Calculated properties

Within B3PW91, β-ZnMoO4 is found to have a calculated band gap of 4.03 eV. Experiment gives it an optical gap of 3.17 eV (at an unstated temperature, by optical absorption, on a powder of microcrystals).